According to optB88-vdW, Mn in Im-3m (remark: not the ground state) has a volume of 11 Å^3/atom. In the lab, Mn (I-43m) shows a volume of 12.20 Å³/atom (diffraction).
According to DFT-PBE, zinc-blende AlN (uniaxial strain ∥ [111]: +1.5%) has a volume of 11 Å^3/atom. Experimentally, unstrained AlN (P63mc) has a volume of 10.43 Å³/atom (diffraction).
According to SevenNet-0 (machine-learned potential), SnZrPb2O6 in P4/mmm has a volume of 14 Å^3/atom.
According to DFT-PBEsol, NiCoRuSi6 in P3m1 has a volume of 13 Å^3/atom.